DFT results

Within HSE06 hybrid DFT, CdGa₂SiP₄ in I4̄2m (temperature: 300) is found to have a κL,c (300 K, BTE, HSE06) of 22.21 W m-1 K-1. zinc-blende aluminum monophosphide in F4̄3m (temperature: 300) was studied in HSE06+D3, where its κL,c (300 K, BTE, HSE06) equals 111.49 W m-1 K-1. Experimentally, AlP (F-43m) has a thermal conductivity of 0.9 W/(cm K) (zincblende). HfSiO4 in I41/amd (temperature: 300) was studied in HSE06 hybrid DFT, where its κL,c (300 K, BTE, HSE06) equals 22.13 W m-1 K-1. Experimentally, it has a thermal conductivity of 13.3 W/(m K) (polycrystal, 97.6% dense, 303 K, laser flash and hot disk). Zn₂AlTaN₄ in I4̄2m (temperature: 300) was studied in HSE06 hybrid DFT, where its κL,c (300 K, BTE, HSE06) equals 41.88 W m-1 K-1. Cs2W3Mo3Se6 in P-6 (temperature: 300) was studied in HSE06 hybrid DFT, where its κL,c (300 K, BTE, HSE06) equals 6.19 W m-1 K-1. ScGaO3 in C2/m (temperature: 300) was studied in HSE06 hybrid DFT, where its κL,c (300 K, BTE, HSE06) equals 19.05 W m-1 K-1. Cs3Al3OSe4S in P-1 (temperature: 300) was studied in HSE06 hybrid DFT, where its κL,c (300 K, BTE, HSE06) equals 0.69 W m-1 K-1. Ba₄Ga₅AlO₁₂Te in I4̄ (temperature: 300) was studied in HSE06 hybrid DFT, where its κL,c (300 K, BTE, HSE06) equals 1.71 W m-1 K-1. Within HSE06 hybrid DFT, Ba₄ZrN₄ in P1̄ (temperature: 300) is found to have a κL,c (300 K, BTE, HSE06) of 1.08 W m-1 K-1. Pt₂TiO₆ in C2/m (temperature: 300) was studied in HSE06 hybrid DFT, where its κL,c (300 K, BTE, HSE06) equals 5.95 W m-1 K-1. wurtzite ZnO in P63mc (temperature: 300) was studied in HSE06 hybrid DFT, where its κL,c (300 K, BTE, HSE06) equals 58.63 W m-1 K-1. When it is measured, the thermal conductivity is 54 W/(m K) (single crystal, along c, 300 K). CsSrAsO₃ in P2₁3 (temperature: 300) was studied in HSE06 hybrid DFT, where its κL,c (300 K, BTE, HSE06) equals 0.62 W m-1 K-1. Within HSE06 hybrid DFT, MgPdF₆ in R3̄ (temperature: 300) is found to have a κL,c (300 K, BTE, HSE06) of 9.95 W m-1 K-1. cubic barium difluoride (temperature: 300) was studied in HSE06 hybrid DFT, where its κL,c (300 K, BTE, HSE06) equals 5.27 W m-1 K-1. When it is measured, the thermal conductivity is 11.7 W/(m K) (cubic, 286 K). Within HSE06 hybrid DFT, aluminium orthoborate in Cmcm (temperature: 300) is found to have a κL,c (300 K, BTE, HSE06) of 25.48 W m-1 K-1. gallium mononitride in P4₂/mnm (temperature: 300) was studied in HSE06 hybrid DFT, where its κL,c (300 K, BTE, HSE06) equals 188.67 W m-1 K-1 and its increase in lattice thermal conductivity on isotopic purification at 300 K (HSE06) equals 7.8 %. In the lab, GaN (P63mc) shows a thermal conductivity of 200 W/(m K) (along c).